Crystal	Space group	Case	Method	Remark	Result	lab value
VMo7PdAu3	P42mc	-	r²SCAN	the magnetic order is undecided	largest atomic magnetic moment 0.49 μ_B; spontaneous magnetization 0.00 T; magnitude of the spin polarisation of the Fermi-level density of states 0.00 %; energy of the lowest non-ferromagnetic order relative to the ferromagnetic state -1 meV per magnetic atom	-
CaAu4ZnIn	#119	-	r²SCAN	-	crystal density 12.32 g cm⁻³; formation energy with respect to competing phases 19 meV per atom; cohesive energy 3.29 eV per atom; DOS at the Fermi level 0.35 per eV per atom	-
3C-silver	-	-	r2SCAN+rVV10	-	crystal density 10.58 g cm⁻³; formation energy with respect to competing phases 2 meV per atom; cohesive energy 3.17 eV per atom; DOS at the Fermi level 0.25 per eV per atom	density = 10.5 g/cm³ (pure), cohesive energy = 284 kJ/mol (heat of sublimation)
Ag3Zn4	#176	-	r²SCAN	-	E_f -0.03 eV per atom	-
Ti4CoBe3	R-3m	-	r²SCAN	-	largest atomic magnetic moment 1.52 μ_B; spontaneous magnetization 0.00 T; magnitude of the spin polarisation of the Fermi-level density of states 0.00 %; energy of the lowest non-ferromagnetic order relative to the ferromagnetic state -7 meV per magnetic atom	-
TlBa2NbO6	#148	-	HSE06	-	calculated bandgap energy 3.71 eV	-
Hg8Cd7PdO16	#12	-	HSE06	-	E_f -0.62 eV per atom	-
Sr4Ce4O11(O2)	#1	-	HSE06	-	calculated lowest direct bandgap 3.83 eV; calculated band gap with SOC 3.67 eV	-
Ba4SrAu2O8	#139	-	HSE06	-	calculated bandgap energy 2.79 eV	-
ordered BSe0.5S0.5	#8	-	HSE06	-	calculated lowest direct bandgap 3.61 eV; calculated band gap with SOC 3.45 eV; crystal density 3.07 g cm⁻³; formation energy with respect to competing phases 9 meV per atom	-
Nb3SbSe6	#182	-	r2SCAN+rVV10, with faces that a learned potential relaxed and DFT didn't	-	5 nm particle formation energy from slabs optimized with a machine learning potential rather than DFT -0.725 eV per atom	-
L10 NiPd	-	double counting: fixed, kelvin: 600	r2SCAN+DMFT at 600 K with a fixed double counting	-	magnetic-ion contribution to the states at the poorer edge of the DMFT gap (0 if there is no gap or a wide band sets it) 0.00 %	-
NaAu3Hf2O6(11-1) surface	#12	-	r²SCAN	-	γ_surf 0.98 J/m2	-
Ga8O11F2	#12	-	HSE06	-	calculated bandgap energy 4.36 eV	-
MgNiHg4	#65	-	r²SCAN	-	E_f 0.04 eV per atom	-
alpha-copper(II) orthovanadate	#2	-	r2SCAN+U+rVV10	-	atomic volume 11.7 Å^3/atom	volume = 11.98 Å³/atom (diffraction)
Zr2O2SeS	#99	-	r2SCAN+rVV10	-	K0 168 GPa	-
Ca2DyTaO6	#146	-	r2SCAN, of the electrons alone, at long wavelengths	-	optical birefringence 0.088; refr. index 1.944	-
Sc6AsSe5	#12	-	r2SCAN+rVV10	-	E_f -1.83 eV per atom	-
La4C9	#220	-	r²SCAN	-	atomic volume 15.8 Å^3/atom	-
ThFe4P2(100) surface	#136	-	r²SCAN	-	work function φ 4.31 eV	-
CaYPt4Si4	#99	-	r²SCAN	-	net magnetization 0.00 μB/atom	-
tin sesquiselenide (Sn2Se3)	#12	(401) face	r2SCAN+rVV10	-	γ_surf 0.25 J/m2	-
Rh2SnAs	Pmn21	(011) surface	r2SCAN+rVV10	-	γ_surf 1.62 J/m2	-